DFT results

Within PET-OMat-S (machine-learned potential), orthorhombic intermetallic Ta3NbRh4In2 (Amm2) is found to have a mean atomic volume of 17 Å³/atom. Within hybrid DFT (HSE06), cubic ZnSrBaSeO6 (F-43m) is found to have a mean atomic volume of 12 Å³/atom. tetragonal Hf3CB2 (I4/mmm) was studied in DFT (r2SCAN), where its mean atomic volume equals 13 Å³/atom. Within DFT (LDA), chalcopyrite InLiTe2 is found to have a mean atomic volume of 31 Å³/atom. tetragonal MnAg2AuS4 (manganese silver gold sulfide) (I-42m) was studied in DFT (r2SCAN), where its mean atomic volume equals 22 Å³/atom. Within optB88-vdW, rhombohedral Ca2Pd3Si (calcium palladium silicide) (R-3m) (ε_biax = +1% in the (11-20) plane) is found to have a mean atomic volume of 19 Å³/atom. Within BLYP, rhombohedral Na3HgF6 (sodium mercury fluoride) (R3) (under 4 GPa) is found to have a mean atomic volume of 14 Å³/atom. CaCu4P2 (R-3m) (-0.5% biaxial strain in the (0001) plane) was studied in PET-OMAD-S (machine-learned potential), where its mean atomic volume equals 14 Å³/atom. Within DFT (r2SCAN), wurtzite BAs (ε_[0001] = -3%, uniaxial) is found to have a mean atomic volume of 13 Å³/atom. When unstrained BAs (F-43m) is measured, the volume is 13.63 Å³/atom (diffraction). Within DFT-PBEsol, tetragonal Ti2Ge (titanium germanide) (P4/nmm) is found to have a mean atomic volume of 16 Å³/atom. Within DFT (r2SCAN), rhombohedral intermetallic Ta2CoAl3 (R-3m) (ε_[11-20] = +1%, uniaxial) is found to have a mean atomic volume of 15 Å³/atom. Within r2SCANh, orthorhombic Al2In3P3As2 (Imm2) is found to have a mean atomic volume of 24 Å³/atom.